ordered Ge0.25Si0.75 (space group R3m, #160); DFT-r2SCAN; enthalpy of formation: 0.0 eV atom⁻¹
AlB2-type MgB2 (space group P6/mmm, #191); DFT-r2SCAN; electrical resistivity at 300 K: 6 uOhm cm [measured: resistivity 14.4 μΩ cm (polycrystal, 300 K, fully dense, minor MgO, four-probe)]
zinc-blende CdTe (space group F-43m), at 2 GPa; DFT-PBEsol (remark: without LO-TO splitting); highest-frequency Γ mode without LO–TO splitting: 154 cm⁻¹ [measured: CdTe (F-43m) at ambient pressure: highest zone-centre phonon 141 cm⁻¹ (Raman scattering)]
L12 PdCu3 (space group Pm-3m, #221), (001)-plane biaxial strain: +1.6%, cell clamped out of plane; DFT-r2SCAN (remark: without LO-TO splitting); highest-frequency Γ mode without LO–TO splitting: 226 cm⁻¹